## MoAgCl$_{6}$ (#148), uniaxially strained by +2% along [1-100]
r2SCAN results
lattice parameter c: 17.09 angstrom
density ρ: 3.595 g/cc
average nearest-neighbor distance: 2.381 angstrom
d$_{min}$(Cl–first shell): 2.329 angstrom
maximum distance from Cl to its first-shell neighbors: 2.353 angstrom
strain averaged over the two transverse directions: -0.470 %

## Pt2Sn3 (P21/m), +1.5% biaxial strain in the (010) plane
PBEsol results
atomic volume: 22 Å³/atom
experimental value: unstrained Pt2Sn3 (P63/mmc): volume = 21.08 Å³/atom (diffraction)

## β′-TaRu, -1% equibiaxial strain in (100)
MACE-MPA-0 (machine-learned potential) results
atomic volume: 16 Å³/atom
experimental value: unstrained TaRu (P4/mmm): volume = 15.37 Å³/atom (diffraction)

## PbTaNbV$_{2}$O$_{11}$ (#160), +2% equibiaxial strain in (0001)
r2SCAN results
unit-cell edge length a: 5.678 angstrom
lattice parameter c: 26.78 angstrom
density ρ: 5.058 g/cc
average nearest-neighbor distance: 1.813 angstrom
d$_{min}$(Ta–first shell): 1.947 angstrom
maximum distance from Ta to its first-shell neighbors: 2.018 angstrom

## Hf3Ti3GeSi2 (P-62m)
PBEsol+DMFT results
highest long-lived on-site d-electron moment in the paramagnetic (PM) phase: 0.109 μB
maximum instantaneous local moment of a d shell: 1.627 μB
quasiparticle mass enhancement: 1.109

## MoRuCo2 (I4/mmm), on the lattice of TaRuCo2
WC results
net magnetization: 0.0 μB per atom

## Zr$_{2}$Pt$_{2}$Se$_{5}$Te$_{3}$ (#6)
r2SCAN results
average DOS within approximately ±0.4 eV of the Fermi level: 0.218 states/eV per atom

## CuCo$_{3}$Au$_{3}$In$_{3}$ (#156)
PET-OMat-S (machine-learned potential) results
lowest zone-center optical phonon frequency (negative if imaginary): 46.75 cm-1

## MgAu2SiS2Se2 (C2)
r2SCAN results
calculated E$_{g}$: 2.5 eV

## La$_{2}$P$_{4}$O$_{8}$BrCl (#139)
PBEsol results
average DOS within approximately ±0.4 eV of the Fermi level: 0.080 states/eV per atom

## RbBiSTe (R3m)
PBEsol results
remark: doubtful
hole effective mass m$_{h}$* harmonically averaged over directions: 0.846 m_e

## magnesium metasilicate post-perovskite
HSE06 results
maximum distance from O to its first-shell neighbors: 1.800 angstrom

## Pb$_{2}$CrWO$_{6}$ (#225)
rMS-RPBEl results
average DOS within approximately ±0.2 eV of the Fermi level: 0.219 states/eV per atom
spin polarization near the Fermi level: -98.25 %
largest atomic spin magnetic moment: 2.539 μB

## FeCo$_{2}$Ni (#123)
r2SCAN results
elastic constant C$_{33}$: 239.9 GPa
elastic constant C$_{44}$: 144.6 GPa
largest atomic spin magnetic moment: 2.946 μB

## Sc$_{5}$Pb$_{3}$ (#193)
MACE-MPA-0 (machine-learned potential) results
atomic volume: 25 Å³/atom
experimental value: volume = 23.90 Å³/atom (diffraction)

## Fe$_{3}$Mn$_{2}$Pt$_{4}$Au$_{3}$ (#10)
PBEsol results
formation energy from the elements: 0.0 eV per atom